La6AsP3Se2 (C2) was studied in HSE, where its density of states within about 0.4 eV of the Fermi level equals 0.273 states/eV per atom.
inverse perovskite AlSc3N was studied in r²SCAN, where its density of states within about 0.4 eV of the Fermi level equals 0.436 states/eV per atom and its highest zone-centre vibration of the computed cell equals 508.2 cm⁻¹.
rock-salt chromium mononitride was studied in PBEsol+SOC, where its density of states within about 0.4 eV of the Fermi level equals 0.913 states/eV per atom, its largest spin moment on one atom equals 2.439 μB and its largest orbital moment on one atom, in size equals 0.036 μB. As measured, it has an ordered moment of 2.4 μB (for Cr, in the orthorhombic phase below the Néel point, by neutron diffraction).
Within LDA (VWN), AlNiCo2NbTi (C2/m) is found to have a density of states within about 0.4 eV of the Fermi level of 0.961 states/eV per atom.